monoclinic MgGeN2 (space group P21/c) / DFT-PBEsol / volume: 12.5 Å³/atom
orthorhombic CdSnSbBi (space group Pmm2), -3% (100) biaxial strain / rev-vdW-DF2 / volume: 28.0 Å³/atom
HfZn2Ga (space group P4/mmm) / DFT-PBEsol / volume: 15.7 Å³/atom
cubic Pt4ZrY (space group F-43m), 10 GPa / optB86b-vdW / volume: 17.2 Å³/atom
Hf3V2Al3 (space group P63/mcm) / MACE-MPA-0 (machine-learned potential) / volume: 17.4 Å³/atom
hexagonal InZr3Hf2 (space group P-6m2) / DFT-PBEsol / volume: 22.2 Å³/atom
α-SnCsI3 (space group Pm-3m), [001] axis strained uniaxially by -1% / SevenNet-l3i5 (machine-learned potential) / volume: 49.4 Å³/atom; vs experiment: unstrained SnCsI3 (Pnma): volume 43.59 Å³/atom (300 K, diffraction)
rhombohedral Fe2S3 (space group R-3c), [0001] axis strained uniaxially by +3% / DFT-PBEsol / volume: 13.3 Å³/atom
wurtzite AlAs (space group P63mc), -1% biaxial strain in the (10-10) plane / AM05 / volume: 23.0 Å³/atom; vs experiment: unstrained AlAs (F-43m): volume 22.67 Å³/atom (diffraction)
orthorhombic ZnNaF3 (space group Pnma), -1.5% (001) biaxial strain / DFT-r2SCAN / volume: 11.4 Å³/atom; vs experiment: unstrained ZnNaF3 (Pnma): volume 11.72 Å³/atom (293 K, diffraction)
monoclinic TaW2Si3 (space group Cm) / PET-OMAD-S (machine-learned potential) / volume: 14.7 Å³/atom
tetragonal CrN (space group I4/mmm) / CHGNet 0.3.0 (machine-learned potential) / volume: 9.0 Å³/atom; vs experiment: CrN (Fm-3m): volume 8.92 Å³/atom (diffraction)
rhombohedral TiCdCl6 (space group R-3m) / rev-vdW-DF2 / volume: 31.4 Å³/atom
orthorhombic NbTaCN (space group Pmm2) / PET-OMat-S (machine-learned potential) / volume: 11.3 Å³/atom
CaMoS2Cl (space group I-4m2), +1.5% uniaxial strain along [100] / DFT (LDA) / volume: 22.9 Å³/atom
Ga4Al2SbPAs4 (space group C2) / PET-MAD-S 1.6+D3(BJ) (machine-learned potential) / volume: 23.0 Å³/atom
zinc-blende GeC (space group F-43m) / PBE+D3(BJ) / volume: 12.0 Å³/atom
rhombohedral Al3Ag (space group R-3m) / DFT-PBE / volume: 16.8 Å³/atom
orthorhombic HfAl2CaO6 (space group Imm2), 6 GPa / DFT-PBEsol / volume: 9.7 Å³/atom
NbSe2 (space group R-3m) / PBE+D3(BJ) / volume: 21.3 Å³/atom; vs experiment: NbSe2 (P-6m2): volume 21.56 Å³/atom (diffraction)
CrTi6C4Al (space group P-6m2), +1% biaxial strain in the (0001) plane / DFT-r2SCAN / volume: 12.8 Å³/atom
cubic TiPbBa2O6 (space group Fm-3m) / DFT-PBEsol / volume: 14.1 Å³/atom
Ni4AgCuSn2 (space group R-3m), -0.75% biaxial strain in the (10-10) plane / DFT-PBE / volume: 14.1 Å³/atom
trigonal BeCd2S2Se (space group P3m1) / DFT-PBE / volume: 23.2 Å³/atom